Calculated properties

Compound; Symmetry; Method; Remark; Result; lab value
brannerite-type magnesium metavanadate; -; PBE+U; it relaxed far from the starting structure; "lattice constant a 10.118 Å; lattice constant b 3.509 Å; lattice constant c 7.046 Å; cell angle β 97.45 degrees"; a = 9.296, b = 3.5, c = 6.741 Å (monoclinic brannerite-type, powder XRD, on the paper's own axes)
CsCuS6; P-1, triclinic; vdW-DF2; -; "lattice constant a 7.497 Å; lattice constant b 11.031 Å; lattice constant c 11.586 Å; cell angle α 74.29 degrees; cell angle β 86.17 degrees; cell angle γ 78.66 degrees"; -
chromium aluminum carbide MAX phase; P63/mmc, hexagonal; vdW-DF2; -; "lattice constant a 2.902 Å; lattice constant c 12.853 Å"; a = 2.86, c = 12.82 Å (H phase)
La4Cu6MnS10; P-1, triclinic; rev-vdW-DF2; -; "lattice constant a 6.528 Å; lattice constant b 7.300 Å; lattice constant c 8.801 Å; cell angle α 83.36 degrees; cell angle β 74.33 degrees; cell angle γ 89.86 degrees"; -
orthorhombic SZO; Pnma, orthorhombic; rVV10; -; "lattice constant a 5.893 Å; lattice constant b 8.279 Å; lattice constant c 5.839 Å"; a = 4.1 Å (perovskite, on the paper's own axes)
Pb3Bi(PO4)3; Cc, monoclinic; optB86b-vdW; -; "lattice constant a 10.413 Å; lattice constant b 14.690 Å; lattice constant c 9.010 Å; cell angle β 125.18 degrees"; -
Hf2InC MAX phase; P63/mmc; BLYP; -; "lattice constant a 3.374 Å; lattice constant c 14.991 Å"; a = 3.31 Å (powder, X-ray diffraction)
ThOS; P4/nmm; PBE0; -; "lattice constant a 3.958 Å; lattice constant c 6.753 Å"; a = 3.96, c = 6.75 Å (PbFCl type)